- gallium monoselenide, 2D slab: LDA (remark: without LO-TO splitting) highest zone-center phonon 316 cm-1
- In$_2$GaP$_3$ (#44): PET-OMAD-S (machine-learned potential) (remark: without LO-TO splitting) highest zone-center phonon 355 cm-1
- hcp Mg (P63/mmc), -2.4% biaxial strain in the (11-20) plane, other dimensions held: PET-OMAD-S (machine-learned potential) (remark: without LO-TO splitting) highest zone-center phonon 284 cm-1 [experiment: unstrained Mg (hcp, P63/mmc): highest zone-centre phonon = 7.23 THz (290 K, Γ3+ mode, from force-constant fit to measured phonon data)]
- BiInBr$_6$, 2D slab, +2.4% biaxial strain in its plane: GGA-PBEsol (remark: without LO-TO splitting) highest zone-center phonon 197 cm-1
- Ba$_2$ZrSnO$_6$ (#123): rigid-ion Morse (force field) (remark: without LO-TO splitting) highest zone-center phonon 839 cm-1
- zinc germanium dinitride (#156): MACE-MPA-0 (machine-learned potential) (remark: without LO-TO splitting) highest zone-center phonon 716 cm-1 [experiment: ZnGeN2 (Pna21): highest zone-centre phonon = 785.9 cm⁻¹ (single crystal, polarized micro-Raman)]
- GeSiC2 (P-6m2): PBEsol+D3(BJ)-ATM (remark: without LO-TO splitting) highest zone-center phonon 938 cm-1
- Sn$_7$Si$_9$ (#160): SevenNet-l3i5 (machine-learned potential) (remark: without LO-TO splitting) highest zone-center phonon 409 cm-1